Sr2MnO2Cl2 (I4/mmm): calculated and measured properties

### Lattice constant a
| source | value | notes |
|---|---|---|
| r2SCAN+rVV10 | 4.136 Å | calculated |
| DFT-r2SCAN | 4.153 Å | calculated |
| expt. | 4.092 Å | 150 K, neutron powder diffraction |
| expt. | 4.097 Å | 295 K, synchrotron powder XRD |

### Lattice constant c
| source | value | notes |
|---|---|---|
| r2SCAN+rVV10 | 15 Å | calculated |
| DFT-r2SCAN | 15.13 Å | calculated |
| expt. | 14.994 Å | 295 K, synchrotron powder XRD |